Simulation summary

rhombohedral Cd7S4Se3 (R3m) by Stillinger-Weber (force field) → V/N 26.0 Å³/atom
tetragonal BaCa2PbO (P4/mmm), under biaxial strain of +1% in the (100) plane, other dimensions fixed by SevenNet-0 (machine-learned potential) → lowest optical phonon frequency at Γ (imaginary shown as negative) 21.60 1/cm
cubic Sc2PdIn (F-43m) by GGA-PBEsol → ΔH_f -0.48 eV atom⁻¹
Pb2ZrTiO6 (R3m) by SevenNet-l3i5 (machine-learned potential) → ΔH_f -2.36 eV atom⁻¹
tetragonal Al5P4As (I-4), -3% biaxial strain parallel to (001) by r²SCAN → m_h* (harmonic average over directions) 0.351 m_0, strain energy E_s 17.09 meV atom⁻¹, ⟨σ_∥⟩ (tension positive) -4.431 GPa
ScFeGe (P-62m), -1% biaxial strain in the (10-10) plane by GGA-PBE → V/N 15.9 Å³/atom
rhombohedral Zr3Ge3N8 (R-3m) by PET-OMAD-S (machine-learned potential) → lowest optical phonon frequency at Γ (imaginary shown as negative) -25.61 1/cm
InSe, sheet, in-plane ε_xx = ε_yy = -0.75% by GGA-PBEsol → m_h* (harmonic average over directions) 3.861 m_0, strain energy E_s 0.786 meV atom⁻¹, mean in-plane 2D stress (positive = tensile) -0.548 N/m
Mo3WS8, sheet, in-plane ε_xx = ε_yy = +1.6% by LDA → strain energy E_s 7.366 meV atom⁻¹, mean in-plane 2D stress (positive = tensile) 2.754 N/m
hexagonal SiGe (P6_3/mmc) by GGA-PBEsol (remark: doubtful) → electronic DOS in a window of about ±0.2 eV centered on the Fermi energy 0.350 states/eV per atom
Zn2SnGeO6 (R3), +2.4% biaxial strain in the (0001) plane, other dimensions held by optB88-vdW → strain energy E_s 16.30 meV atom⁻¹, ⟨σ_∥⟩ (tension positive) 9.253 GPa
monoclinic AuPd3Sn4 (C2/m) by MACE-MPA-0 (machine-learned potential) → compression modulus 86 GPa
4H-SiC (P63mc), -3% biaxial strain in the (0001) plane by GGA-PBEsol → (0001) out-of-plane strain 0.673 %
monoclinic K2P4S7 (C2/c) by GGA-PBEsol (remark: doubtful) → m_h* (harmonic average over directions) 1.568 m_0
rhombohedral RhPt (R-3m), -1.6% biaxial strain parallel to (0001) by GGA-PBEsol → V/N 14.0 Å³/atom
trigonal InAl5Sb6 (P3m1) by RPBE → V/N 31.9 Å³/atom
monoclinic Mn3Ga (Pm), +0.75% biaxial strain parallel to (001) by SevenNet-l3i5 (machine-learned potential) (remark: doubtful) → strain energy E_s 1.109 meV atom⁻¹, ⟨σ_∥⟩ (tension positive) 1.918 GPa
SnS2 (I-42d) by LDA → computed lowest direct bandgap 1.601 eV; vs lab value: SnS2 (CdI2 type, P-3m1): smallest direct gap = 2.88 eV (single crystal, forbidden direct transitions, optical absorption)
ZrO2 (P42/nmc) by GGA-PBE → E − E(P21/c) 37.20 meV atom⁻¹
rhombohedral SrZrN2 (R-3m) by MACE-MPA-0 (machine-learned potential) (remark: without LO-TO splitting) → highest phonon wavenumber at q = 0 (without LO–TO splitting) 557 1/cm
Ge2SbGaTe5 (P3m1), +1% biaxial strain in the (0001) plane by PBE+rVV10L → strain energy E_s 1.076 meV atom⁻¹, ⟨σ_∥⟩ (tension positive) 0.649 GPa
orthorhombic Be2Cd4SeTe5 (Pmm2) by GLLB-SC → m_h* (harmonic average over directions) 0.270 m_0
orthorhombic WRuIr2 (Pmm2), +2% uniaxial deformation along [001] by GGA-PBE → electronic DOS in a window of about ±0.2 eV centered on the Fermi energy 0.593 states/eV per atom, mean magnitude of the group velocity on the Fermi surface 4.934 10⁵ m/s, strain energy E_s 8.701 meV atom⁻¹, uniaxial stress (+ tensile, − compressive) 9.465 GPa
orthorhombic HfWSe5 (Pmn2_1), at 2.5 gigapascals by GGA-PBE → electronic DOS in a window of about ±0.4 eV centered on the Fermi energy 0.443 states/eV per atom
Sn2Se3Te, sheet, in the unit cell of Pt2Se3Te by vdW-DF2 → electronic DOS in a window of about ±0.2 eV centered on the Fermi energy 0.236 states/eV per atom
tetragonal Pb2NbTiO6 (I4mm) by SevenNet-0 (machine-learned potential) → V/N 13.3 Å³/atom
hexagonal Na6FeO4 (P6_3mc) by r²SCAN → maximum local spin moment 3.860 Bohr magnetons
monoclinic SnReS4 (P2/m), at 6 gigapascals by r2SCAN+rVV10 (remark: doubtful: the average over energy may be far from the value at the Fermi level itself, and can even change the other way) → electronic DOS in a window of about ±0.2 eV centered on the Fermi energy 0.563 states/eV per atom
Li2MoO4 (Fd-3m) by GGA-PBEsol → V/N 10.6 Å³/atom; vs lab value: Li2MoO4 (R-3): volume = 13.49 Å³/atom (150 K, diffraction)
monoclinic Pd2CoNiO4 (P2/m), -4.5% uniaxial deformation along [001] by GGA-PBEsol (remark: doubtful) → strain energy E_s 21.62 meV atom⁻¹
monoclinic In2GaN3 (Pm), -2.4% uniaxial deformation along [010] by GGA-PBEsol → distance from gallium to the furthest atom in its first coordination sphere 1.992 Å, mean lateral strain ε_lat 0.683 %
spherocobaltite (CoCO3) by HSE → computed lowest direct bandgap 4.842 eV, maximum local spin moment 2.748 Bohr magnetons